First-principles data

Q: What does PBEsol give for CaAlSiH (space group P3m1)?
A: The bulk modulus K is 57 GPa.

Task: estimate the PBEsol result for CuAl5 (space group P2/m).
Answer: mean distance d_avg of the 12 nearest atoms from the Cu site 2.751 Å

Task: estimate the PW91 result for PtS (space group P42/mmc) (at 4 GPa).
Answer: calculated VBM–CBM gap 0.21 eV
Measurements on PtS (tetragonal, B17, P42/mmc) at ambient pressure find an optical gap of 0.8 eV (polycrystal).

Task: estimate the PBEsol result for SiPt (space group Pmma, No. 51) (remark: without LO-TO splitting).
Answer: maximum zone-center phonon frequency (no LO-TO splitting) 280 cm-1

Task: estimate the PBEsol result for TiTaC2 (space group R-3m, No. 166).
Answer: lattice parameter a 3.095 Å, c-axis length 15.11 Å, ρ 10.05 g/cm^3 and mean NN distance 2.179 Å

Task: estimate the r²SCAN result for SrAlSiH (space group P3m1) (-2.25% biaxial strain in the (0001) plane).
Answer: calculated VBM–CBM gap 0.96 eV
Measurements on unstrained SrAlSiH (P3m1) find an optical gap of 0.63 eV (at an unstated temperature, by optical absorption).

Task: estimate the PBEsol result for GaSb (at 6 GPa).
Answer: mean atomic volume 26.0 Å³/atom

Q: What does PBE give for CdPt (space group P-6m2, No. 187)?
A: The mean atomic volume is 17.6 Å³/atom.

Task: estimate the LDA result for MoTiN2 (space group P-6m2, No. 187).
Answer: E_f -1.38 eV/atom

Q: What does PBEsol give for sederholmite (NiSe) (remark: without LO-TO splitting)?
A: The maximum zone-center phonon frequency (no LO-TO splitting) is 234 cm-1.

Task: estimate the r²SCAN result for alpha-Ti (space group P6_3/mmc, No. 194) (-1.6% biaxial strain in the (0001) plane).
Answer: DOS within ~0.2 eV of EF 0.890 states/eV per atom, average Fermi velocity 3.110 10⁵ m/s, Drude ħω_p (rms average over x, y and z) 3.843 eV, Drude ħω_p (ab-plane component) 3.722 eV, free-carrier plasma energy in the c direction 4.074 eV and bulk resistivity × MFP, directional mean 12.35 10⁻¹⁶ Ω m²
Measurements on unstrained Ti (P63/mmc) find a plasma energy of 2.52 eV (Drude fit by eye to infrared optical constants).

Task: estimate the GW (G₀W₀@PBE) result for cubic KMgCl3.
Answer: calculated VBM–CBM gap 7.59 eV

Q: What does PBEsol give for hcp Zn (space group P6_3/mmc, No. 194)?
A: The intrinsic resistivity at 300 K is 5.4 uOhm cm.
In experiments on it, the resistivity is 5.9 μΩ cm (cph).

Task: estimate the PBEsol result for rutile SnO2 (space group P42/mnm).
Answer: mean atomic volume 12.2 Å³/atom
As measured, it has a volume of 11.92 Å³/atom (diffraction).

Task: estimate the PBE+D3(BJ) result for LuAg (space group Pm-3m, No. 221).
Answer: mean atomic volume 21.8 Å³/atom

Q: What does r²SCAN give for CuTlTe2 (space group I-42d)?
A: The ρ is 6.907 g/cm^3, the mean NN distance is 2.660 Å, the lattice parameter a is 6.305 Å, the c-axis length is 12.65 Å and the mean distance d_avg of the 2 nearest atoms from the Te site is 2.576 Å.